Simulation summary

When In2S3 (space group Cc, monoclinic) is calculated with GGA-PBEsol (remark: without LO-TO splitting), the highest phonon wavenumber at q = 0 (without LO–TO splitting) is 334 1/cm. In experiments on In2S3 (tetragonal defect spinel, I41/amd), the highest zone-centre phonon is 367 cm⁻¹ (Raman scattering).